First-principles data

Al6N5P (P3m1) | GGA-PBEsol | volume: 11.7 Å³ per atom
Cl1 I2 Na3 (No. 164), ε_biax = +3% in the (0001) plane, all other strains zero | GGA-PBE | static dielectric constant: 10.8
Mo3 Re1 S8 (No. 187) | rev-vdW-DF2 | density of states within about 0.4 eV of the Fermi level: 0.267 states/eV per atom
BiFeO3 (bismuth ferrite) (No. 161), spin-unpolarized | GGA-PBE | density of states within about 0.2 eV of the Fermi level: 1.012 states/eV per atom
tetragonal perovskite barium titanate, -2% strain applied along the [001] axis | SevenNet-0 (machine-learned potential) | volume: 13.4 Å³ per atom; vs experimental value: unstrained BaTiO3 (P4mm): volume 12.86 Å³/atom (diffraction)
Mo1 Nb1 P4 Ta2 (No. 156) | r²SCAN | lattice constant a: 3.303 Å | lattice constant c: 13.11 Å | density: 9.041 g/cm³ | mean distance to the nearest neighbour: 2.507 Å | shortest distance from Mo to its first shell of neighbours: 2.470 Å | longest distance from Mo to its first shell of neighbours: 2.471 Å
Mg3H4O5 (P-3m1), -1% uniaxial strain along [1-100] | r2SCAN+D3(BJ) | electron effective mass: 0.46 electron masses
Co2 Ge2 Sr1 (No. 139), constrained to the LaCo2Ge2 lattice | GGA-PBE | calculated band gap: 0.00 eV